Computed values

Stillinger-Weber (force field) predicts that Hg₂ZnTe₃ [Imm2] (under biaxial strain of -0.75% in the (010) plane) (remark: without LO-TO splitting) has a highest zone-center phonon of 261 cm-1. GGA-PBE predicts that MgCu2-type ScAl₂ (ε_[111] = -0.75%, uniaxial) has a density of states within about 0.2 eV of the Fermi level of 0.608 states/eV per atom, an energy relative to the unstrained cell of 0.515 meV/atom and a uniaxial stress, positive in tension of -1.188 GPa. MACE-MPA-0 (machine-learned potential) gives spinel Y2CdS4 [Fd-3m] a volume of 26.0 Å³/atom. PBE+U gives Gd3CoPd2Ga3 [P-6] a largest spin moment on one atom of 6.960 μB. GGA-PBE predicts that silver selenide [I4/mmm] (under biaxial strain of -0.5% in the (001) plane) has a lattice constant a of 4.537 Å, a lattice constant c of 6.491 Å, a density of 7.325 g/cm³, a mean distance to the nearest neighbour of 2.789 Å, a shortest distance from Ag to its first shell of neighbours of 2.789 Å and a longest distance from Ag to its first shell of neighbours of 2.789 Å. When unstrained Ag2Se (P212121) is measured, the density is 8 g/cm³. rev-vdW-DF2 predicts that GaB₃N₃P [Pmm2] (at 4 GPa) has a volume of 10.7 Å³/atom. r²SCAN gives RuCoSi₄ [R3̄m] (at 1.5 GPa) a volume of 13.6 Å³/atom. SCAN gives a nanosheet of ordered Sb₂S₁.₅Se₀.₅Te (remark: doubtful) an electron affinity of 4.51 eV. r²SCAN gives ordered Ge₀.₃₇₅Si₀.₆₂₅ [P3m1] a lattice constant a of 3.884 Å, a lattice constant c of 12.85 Å, a density of 3.545 g/cm³ and a mean distance to the nearest neighbour of 2.377 Å. LDA predicts that ordered Sn₀.₅Si₀.₂₅Ge₀.₂₅O₂ [Pmmm] (remark: doubtful: it includes the strain energy of another functional's geometry) has a formation energy of -2.11 eV/atom. GGA-PBEsol predicts that ordered GeS₀.₂₅Se₀.₅Te₀.₂₅ [Pmmm] has a density of 5.747 g/cm³, a mean distance to the nearest neighbour of 2.749 Å, a lattice constant a of 3.953 Å, a lattice constant b of 5.632 Å, a lattice constant c of 7.893 Å and a mean distance from the Ge site to its 6 nearest neighbours of 2.802 Å. PBE+D3 gives SiO2 [P6222] (+0.8% biaxial strain in the (10-10) plane) a calculated band gap of 5.46 eV. Measurements on unstrained SiO2 (hexagonal, P3121) find a band gap of 8.9 eV (direct). GGA-PBEsol gives TaSbO₅ [Pm] an electron effective mass of 0.48 m_e. GGA-PBEsol predicts that YbC₆ [P6₃/mmc] (remark: without LO-TO splitting) has a highest zone-center phonon of 1505 cm-1. Measurements on YbC6 (P63/mmc) find a highest zone-centre phonon of 1515 cm⁻¹ (stage-1 graphite intercalation compound, 300 K, micro-Raman). PW91 gives RuRhCo₂ [P3m1] a density of states within about 0.2 eV of the Fermi level of 1.053 states/eV per atom, a mean Fermi velocity of 3.660 10⁵ m/s, a spin polarisation near the Fermi level of -8.31 % and a largest spin moment on one atom of 1.686 μB. GGA-PBE gives VMoSi [P6̄2m] (at 3 GPa) a density of states within about 0.2 eV of the Fermi level of 0.494 states/eV per atom.